We ran SevenNet-0 (machine-learned potential) on LiAg3Ge2O6 in P21 and found that its bulk modulus is 66 GPa. When YSc2Al2N5 in #8 is calculated with PBEsol, the mean electron mass is 0.30 m_e. When ordered Sr0.5Ca0.5Te in #160 is calculated with PBEsol, the volume is 34 Å³/atom. We ran PBEsol on NbRuMo4 in Cmm2 and found that its net moment is 0.0 μB/atom. When NbWRu6Si4 in #139 (-0.5% [001] uniaxial strain) is calculated with HSE06, the calculated band gap is 0.0 eV. We ran MACE-MPA-0+D3(BJ) (machine-learned potential) on AlClIBr in #1 and found that its energy of formation is -1.3 eV/atom. We ran SOGGA on tetragonal BaTiO3 in P4mm (-2.4% biaxial strain in the (110) plane) and found that its energy relative to the unstrained cell is 14.91 meV/atom and its mean in-plane stress, positive in tension is -8.104 GPa. When Mg3Sn2ZnO6 in #6 is calculated with LDA (remark: doubtful), the mean electron mass is 0.66 m_e. We ran vdW-DF3-opt2 on BiAlF6 in #148 (under an applied pressure of 4 GPa) and found that its calculated smallest direct gap is 5.366 eV. When LuIn3GaN5 in #160 is calculated with HSE06, the energy of formation is -0.3 eV/atom. When MgTiAgIn in #99 is calculated with SG4, the volume is 19 Å³/atom. When InAl3PSb3 in #160 is calculated with PBEsol (remark: without LO-TO splitting), the top optical phonon is 416 cm-1. When palladium diantimonide in #58 is calculated with LDA, the lowest optical phonon at the zone centre (negative if imaginary) is 70.51 cm⁻¹. We ran LAK on Sn3PbGe2Si2 in #5 (remark: doubtful: it includes the strain energy of another functional's geometry) and found that its energy of formation is 0.2 eV/atom. When NbPd2Cu in #123 is calculated with PET-OMat-S (machine-learned potential), the lowest optical phonon at the zone centre (negative if imaginary) is 71.18 cm⁻¹. We ran PET-MAD-S 1.6+D3(BJ) (machine-learned potential) on InGaSTe in P-3m1 (-0.5% biaxial strain in the (0001) plane) and found that its volume is 28 Å³/atom. We ran PET-MAD-S 1.6 (machine-learned potential) on HgInF5 in #63 and found that its energy of formation is -2.3 eV/atom. We ran HISS on ordered MnAs1.5P2.5 in #1 and found that its calculated band gap is 1.7 eV. Experiment gives ZnWO4 (P2/c) a volume of 11.07 Å³/atom (293 K, diffraction). We ran PET-MAD-S 1.6 (machine-learned potential) on ZnWO4 in I41/a and found that its volume is 11 Å³/atom. When ZnAc2O4 in #139 is calculated with r²SCAN, the volume is 15 Å³/atom. As measured, unstrained ScAuGe (P63mc) has a volume of 18.34 Å³/atom (diffraction). We ran MS-PBEl on ScAuGe in #186 (-1% [11-20] uniaxial strain) and found that its volume is 19 Å³/atom. When ordered Mg0.5Zn0.5Te in #115 (2/2 superlattice) is calculated with PBEsol, the mean lattice thermal conductivity at 300 K is 7.797 W/(m K), the lattice thermal conductivity across the c axis at 300 K is 8.628 W/(m K), the lattice thermal conductivity along the c axis at 300 K is 6.135 W/(m K) and the mean lattice thermal conductivity at 300 K with a single isotope of each element is 8.003 W/(m K). We ran HSE06 on ordered Si0.4375Ge0.5625 in #156 (+2.4% [0001] uniaxial strain) and found that its calculated band gap is 0.6 eV. We ran HSE06 on SnTeS4 in #10 and found that its calculated smallest direct gap is 1.669 eV.